1. cubic PbTiO3: DFT (LDA) (remark: without LO-TO splitting) highest zone-center phonon frequency 509 cm-1; vs experiment: PbTiO3 (tetragonal perovskite, P4mm): highest zone-centre phonon 626.8 cm⁻¹ (ceramic, 300 K, unpolarised Raman)
2. Nb4VN5 (P-6m2, hexagonal), +2% biaxial strain in the (0001) plane, other dimensions held: DFT-PBE density of states within about 0.2 eV of the Fermi level 0.153 states/eV per atom